Calculated properties

Q: What does r²SCAN+U give for nickel titanium oxide (Ni₃₄Ti₃O₄₀) (I4/mmm)?
A: The formation energy is -1.44 eV per atom.

Q: What does DFT-r2SCAN give for the La-Ni-Rh compound La₂Ni₃Rh (R3̄m)?
A: The formation energy is -0.41 eV per atom.

Task: estimate the DFT-r2SCAN result for the Sr-Pt-Ga compound Sr₂PtGa (Amm2).
Answer: formation energy -0.74 eV per atom

Q: What does r²SCAN+U give for iron oxide (FeO) (C2/c)?
A: The formation energy is -1.43 eV per atom.
When FeO (Fm-3m) is measured, the formation enthalpy is -272 kJ/mol.

Q: What does DFT-r2SCAN give for strontium gallium phosphide (SrGaP) (Cmcm)?
A: The formation energy is -0.90 eV per atom.

Q: What does DFT-PBEsol give for yttrium scandium sulfide (YScS₂) (R3̄m)?
A: The formation energy is -2.07 eV per atom.

Task: estimate the r²SCAN+rVV10 result for yttrium hafnium sulfide (Y₂HfS₅) (Pnma).
Answer: formation energy -2.21 eV per atom

Task: estimate the DFT-r2SCAN result for Sn5Se7 (P21/m).
Answer: formation energy -0.41 eV per atom

Task: estimate the DFT-r2SCAN result for Sc6Se5 (C2/m).
Answer: formation energy -1.61 eV per atom

Q: What does r²SCAN+rVV10 give for AlSbCl8 (Cmcm)?
A: The formation energy is -1.25 eV per atom.

Task: estimate the HSEsol result for Mg5Te4Se (I-4m2).
Answer: formation energy -1.08 eV per atom

Q: What does r²SCAN+rVV10 give for Ca3PbSe4 (Pmmm)?
A: The formation energy is -1.90 eV per atom.

Task: estimate the DFT-r2SCAN result for Tc2Ge (Pnma).
Answer: formation energy 0.03 eV per atom

Q: What does DFT-r2SCAN give for Y₄SbSe₃ (I4/mmm)?
A: The formation energy is -1.85 eV per atom.

Task: estimate the DFT (LDA) result for Bi₄Te₂S (R3̄m).
Answer: formation energy -0.20 eV per atom

Task: estimate the r²SCAN+rVV10 result for Ag₃BO₃ (R3̄c).
Answer: formation energy -1.04 eV per atom

Q: What does DFT-r2SCAN give for In₄SbS₈ (Cm)?
A: The formation energy is -0.55 eV per atom.

Q: What does DFT-r2SCAN give for bismuth selenide (Bi₃Se₄) (R3̄m)?
A: The formation energy is -0.33 eV per atom.
Measurements on it find a formation enthalpy of -204.5 kJ/mol (powder, 298 K, EMF of concentration cells).

Q: What does DFT-r2SCAN give for Heusler Ru2MnGa (Fm-3m)?
A: The formation energy is -0.34 eV per atom.

Q: What does r²SCAN+rVV10 give for the Rb-Rh-Bi compound RbRhBi₃ (P2₁/m)?
A: The formation energy is -0.29 eV per atom.

Task: estimate the HSEsol result for cesium zinc titanium sulfide (Cs₂ZnTiS₄) (Fddd).
Answer: formation energy -1.42 eV per atom

Task: estimate the r²SCAN+U result for BiCoTeO₆ (P3̄1c).
Answer: formation energy -1.31 eV per atom

Task: estimate the DFT-r2SCAN result for AlGeO₃ (P3̄1m).
Answer: formation energy -2.46 eV per atom

Task: estimate the r²SCAN+rVV10 result for La₄Sb₃S (R3̄m).
Answer: formation energy -1.73 eV per atom